First-principles data

With LDA, we obtain for Ir3Ni (No. 123) a bulk modulus of 360 GPa. With PET-OMat-S (machine-learned potential), we obtain for InScN2 (P3m1) a bulk modulus of 128 GPa. With PBEsol, we obtain for ZrSiO4 (No. 141) a bulk modulus of 221 GPa. When it is measured, the bulk modulus is 233.3 GPa (zircon, 293 K, resonant ultrasound spectroscopy). With PBEsol, we obtain for LaZn (No. 221) (in the MgLa lattice) a bulk modulus of 24 GPa. Calculations on AlBAs2 (No. 160) with PET-OMAD-S (machine-learned potential) yield a bulk modulus of 85 GPa. With PBE, we obtain for Na4ICl3 (Pm-3m) a bulk modulus of 21 GPa. With PBEsol, we obtain for AlBaGeH (No. 156) (biaxial ε∥ = +2%, (0001) plane) a bulk modulus of 44 GPa. Calculations on TiKS2 (No. 164) with r2SCAN yield a bulk modulus of 61 GPa. With PBEsol, we obtain for NbTa (No. 129) a bulk modulus of 196 GPa. With PET-OMAD-S (machine-learned potential), we obtain for fergusonite NbLaO4 (at 4 GPa) a bulk modulus of 116 GPa. As measured, NbLaO4 (C2/c) has a bulk modulus of 111 GPa (high-pressure study to 3.3 GPa). Calculations on L10 CuNi with PBEsol yield a bulk modulus of 205 GPa. Calculations on zinc-blende HgSe (at 8 GPa) with PBEsol yield a bulk modulus of 89 GPa. Measurements on HgSe (F-43m) at ambient pressure find a bulk modulus of 48.3 GPa.